According to AM05, zinc-blende aluminum phosphide [F-43m] has a V/N of 20.7 Å³ per atom.
At the LDA level, tetragonal Si2GeC [P-4m2] shows a V/N of 14.5 Å³ per atom.
At the PBEsol level, MgCd4HgS6 [Cm] shows a V/N of 24.5 Å³ per atom.
At the PBEsol level, hexagonal TiCuSb [P63/mmc] shows a V/N of 16.6 Å³ per atom.
According to PBE, monoclinic Mg2ZnO3 [C2/m] has a V/N of 9.8 Å³ per atom.
According to PBE, sphalerite-type cadmium selenide has a V/N of 29.8 Å³ per atom. In experiments on CdSe (P63mc), the volume is 28.05 Å³/atom (diffraction).
According to PET-OMat-S (machine-learned potential), trigonal Co2NiSi6 [P-3m1] has a V/N of 12.9 Å³ per atom.
At the r2SCAN level, orthorhombic bismuth phosphate (BiPO4) [Cmcm] shows a V/N of 13.4 Å³ per atom. Measurements on BiPO4 (P21/m) find a volume of 13.44 Å³/atom (diffraction).
At the r2SCAN level, AlGa2N3 [Imm2] shows a V/N of 11.0 Å³ per atom.
At the MACE-MPA-0+D3(BJ) (machine-learned potential) level, rhombohedral YScAl2O6 [R3] shows a V/N of 10.7 Å³ per atom.
According to PBE+D3(BJ), hexagonal niobium disulfide (NbS2) [P63mc] has a V/N of 18.5 Å³ per atom.
At the PBEsol level, chalcopyrite ZnSnP2 [I-42d] shows a V/N of 22.3 Å³ per atom.
According to PET-OMAD-S (machine-learned potential), Mg2Be4PN3 [Cm] has a V/N of 9.5 Å³ per atom.
According to LDA, SnS2 [I-42d] has a V/N of 25.0 Å³ per atom.
At the LDA level, CsGaS2-mC16 [C2/c] shows a V/N of 28.5 Å³ per atom. As measured, it has a volume of 30.83 Å³/atom (diffraction).
According to PBE, Al [Fm-3m] has a V/N of 16.6 Å³ per atom. Measurements on it find a volume of 16.41 Å³/atom (diffraction).
According to r2SCAN, tetragonal VNbO4 [I41md] has a V/N of 11.0 Å³ per atom.
According to r2SCAN, monoclinic Mg2Cd2HgTeSe4 [C2] has a V/N of 29.2 Å³ per atom.
At the PET-MAD-S 1.6 (machine-learned potential) level, tetragonal NaBaIn2GaP4 [P-42m] shows a V/N of 27.7 Å³ per atom.
At the PBEsol level, gallium arsenide (GaAs) shows a V/N of 22.7 Å³ per atom. In experiments on it, the volume is 22.59 Å³/atom (diffraction).
According to PET-OMAD-S (machine-learned potential), tetragonal Mg4CdS5 [I-4m2] has a V/N of 23.0 Å³ per atom.
At the PBE level, orthorhombic VW2Ge2Si4 [Fmmm] shows a V/N of 14.0 Å³ per atom.
At the PBE level, orthorhombic hafnium oxide (HfO2) [Pca21] shows a V/N of 11.3 Å³ per atom. In the lab, HfO2 (P21/c) shows a volume of 11.53 Å³/atom (diffraction).
According to r2SCAN, orthorhombic Zr4GaAl3 [Pmmm] has a V/N of 19.1 Å³ per atom.
At the r2SCAN level, monoclinic Sb2SeTe2 [P21/m] shows a V/N of 32.8 Å³ per atom. When Sb2SeTe2 (R-3m) is measured, the volume is 30.32 Å³/atom (302 K, diffraction).
At the MACE-MPA-0 (machine-learned potential) level, lithium fluoride (LiF) shows a V/N of 8.6 Å³ per atom. In the lab, LiF (Fm-3m) shows a volume of 8.17 Å³/atom (diffraction).
At the PBE+D3(BJ) level, rhombohedral magnesium indium selenide (MgIn2Se4) [R-3m] shows a V/N of 27.0 Å³ per atom.
At the PBEsol level, monoclinic Sn3Ge [C2/c] shows a V/N of 24.8 Å³ per atom.
At the MACE-MPA-0 (machine-learned potential) level, cubic Pd3Ga [Pm-3m] shows a V/N of 15.3 Å³ per atom.
At the PBEsol level, Mo [Im-3m] shows a V/N of 15.3 Å³ per atom. In the lab, it shows a volume of 15.57 Å³/atom (diffraction).
At the MACE-MPA-0 (machine-learned potential) level, spinel cadmium gallate [Fd-3m] shows a V/N of 11.9 Å³ per atom.
According to GFN1-xTB (tight binding), monoclinic tungsten sulfoselenide (WSeS) [C2/m] has a V/N of 17.9 Å³ per atom.